Simulation summary

1. calcium magnesium fluoride (Ca3MgF8) (Immm), cell parameters taken from MgCd3F8: DD-RSH-CAM calculated smallest direct gap 13.60 eV
2. gamma-copper(I) bromide: GW (G₀W₀@HSE06) calculated smallest direct gap 2.313 eV; vs lab value: band gap 3.08 eV (cubic (Td), single crystal, direct)
3. cesium gold chloride (Cs2AuCl) (Cmcm), +1.2% isotropic strain within the (001) plane: DFT-HSE06 calculated smallest direct gap 0.963 eV, ΔE vs. the undeformed cell 0.739 meV/atom, ⟨σ_∥⟩ (tension positive) 0.222 GPa
4. NaRhSSe (R3m): DFT-HSE06 calculated smallest direct gap 1.975 eV
5. Zn5Se3STe (Cm), (001) in-plane biaxial strain of +2%, no out-of-plane cell relaxation: evGW0@r²SCAN calculated smallest direct gap 2.326 eV
6. GaBrI2 (C2/m), at 4.5 GPa: OFR2 calculated smallest direct gap 2.389 eV
7. Sr2ZnO3 (Immm): MGGAC calculated smallest direct gap 3.255 eV
8. copper zinc iodide (Cu2ZnI4) (I-42m): WC calculated smallest direct gap 1.549 eV; vs lab value: Cu2ZnI4 (I-42m): band gap 3.1 eV (film, optical absorption)
9. lithium nickel oxide (Li2NiO2) (Immm): DFT-PBEsol calculated smallest direct gap 1.022 eV
10. antimony selenide (Sb2Se3) (P-3m1): rev-vdW-DF2 (remark: doubtful: the gap is so narrow that the bands may be crossed or inverted) calculated smallest direct gap 0.064 eV; vs lab value: Sb2Se3 (phase not stated): smallest direct gap 1.17 eV (polycrystal, stoichiometric)
11. scandium indium aluminum nitride (ScInAl2N4) (P2/m), P = 4 GPa: DFT-r2SCAN calculated smallest direct gap 2.335 eV
12. ordered In0.6Al0.4Sb (I-4m2): DFT-HSE06 calculated smallest direct gap 0.966 eV
13. cinnabar-type mercury selenide (P3221), -1.5% isotropic strain within the (11-20) plane: HSE06+D3(BJ) calculated smallest direct gap 1.280 eV, ΔE vs. the undeformed cell 2.481 meV/atom, ⟨σ_∥⟩ (tension positive) -1.113 GPa; vs lab value: unstrained HgSe (F-43m): band gap 0.0 eV (zero-gap material)
14. silver sodium yttrium chloride (AgNa2YCl6) (R3), cell parameters taken from KNa2YCl6: SOGGA11-X calculated smallest direct gap 7.105 eV
15. BaMo2O4 (I41/amd), on the lattice of CaMo2O4: r²SCAN0 calculated smallest direct gap 3.080 eV, maximum local spin moment 1.755 μ_B
16. K2Ca2SbAs (P4mm): DFT-HSE06 calculated smallest direct gap 2.244 eV
17. hexagonal-diamond Ge (P63/mmc), -2% uniaxial strain along [1-100]: M06 calculated smallest direct gap 0.826 eV
18. rubidium beryllium fluoride (RbBe2F5) (C2), [001]–[010] shear strain: +6.75%: HISS calculated smallest direct gap 10.50 eV, ΔE vs. the undeformed cell 2.303 meV/atom, shear stress σ_s 0.741 GPa
19. hafnium oxide (HfO2) (Pbcn): DFT-r2SCAN calculated smallest direct gap 5.330 eV; vs lab value: HfO2 (phase not stated): smallest direct gap 5.9 eV
20. sodium palladium hydride (Na2PdH6) (Fm-3m), uniaxial [001] strain of +3%: DD-r²SCANH calculated smallest direct gap 5.937 eV
21. zinc lead fluoride (ZnPbF6) (R-3), uniaxial [1-100] strain of +1%: GW (G₀W₀@r²SCAN) calculated smallest direct gap 5.129 eV
22. calcium indium telluride (CaIn2Te4) (I4/m): WC calculated smallest direct gap 1.541 eV
23. magnesium cadmium zinc oxide (Mg4CdZnO6) (C2/m): CAM-B3LYP calculated smallest direct gap 7.575 eV
24. CdZrGeO5 (C2/c): HISS calculated smallest direct gap 5.539 eV